Calculated properties

crystal	space group	case	theory	remark	result	lab value
CsNa2As	R-3m	-	r²SCAN	-	mh* (harmonic average over directions) 0.331 mₑ; arithmetic mean of the Voigt and Reuss shear moduli 9.45 GPa; aggregate Young's modulus Y (VRH) 22.93 GPa; C11 47.77 GPa; C12 11.01 GPa	-
In2Ga3Al3N8	P3m1	-	PET-OMat-S (machine-learned potential)	-	heat of formation -0.7 eV atom⁻¹	-
C18H14O2Se2	P-1	on the lattice of C18H14O2S2	r2SCAN+rVV10	-	effective mass of electrons 1.14 mₑ	-
CaB4O7	#63	+2.4% (001) biaxial strain	r²SCAN	-	theoretical energy band gap 7.1 eV	-
C10H14N4NiO10	#2	-	vdW-DF-cx	-	max. atomic spin moment ms 1.553 μ_B	-
W2Ta3Ni	P4/mmm	-	HSE06	-	volume per atom 16 A^3/atom	-
K5PtAgO2	P4/mmm	-	AM05	-	density of states within about 0.2 eV of the Fermi energy 0.911 states/eV per atom; arithmetic mean of the Voigt and Reuss shear moduli 12.65 GPa; aggregate Young's modulus Y (VRH) 32.53 GPa; C11 50.23 GPa; C12 7.61 GPa; C13 10.59 GPa	-
rock-salt InAs	Fm-3m	at 1 GPa	vdW-DF3-opt2	-	C44 16.95 GPa; polycrystalline Poisson's ratio ν (Hill average) 0.319; polycrystalline longitudinal sound velocity 3.956 km/s; S-wave velocity of the polycrystalline material 2.040 km/s; Debye temperature ΘD from the average sound velocity 239.5 K	InAs (F-43m) at ambient pressure: Poisson's ratio 0.28 (polycrystal), longitudinal speed of sound 4.2 km/s, transverse speed of sound 2.35 km/s; InAs (zincblende, F-43m) at ambient pressure: Debye temperature 250.9 K (0 K, calorimetric)
MnO	#166	-3.6% (0001) biaxial strain	MACE-MPA-0 (machine-learned potential)	-	highest Γ-point phonon frequency of the simulation cell 475.2 1/cm	-
Pt6Cu2Zn	#69	-	PBEsol	-	bulk modulus B0 241 GPa	-
ordered Ba0.5Sr0.5Au2Sn2	#99	-	PBEsol	-	volume per atom 25 A^3/atom	-
ZrMnPt2	Pmmm	-	r²SCAN	not the ground state	heat of formation -0.8 eV atom⁻¹	-
Au3Sn	#225	-	SCAN	-	volume per atom 19 A^3/atom	-
C9H6FNO3Se	#2	-	rVV10	-	volume per atom 11 A^3/atom	-
MnPt3Co2	#25	-	PBEsol+DMFT	-	theoretical energy band gap 0.0 eV	-
D023 MnPd3	-	-4.5% (001) biaxial strain	r²SCAN	-	volume per atom 14 A^3/atom	unstrained MnPd3 (I4/mmm): volume 14.83 Å³/atom (diffraction)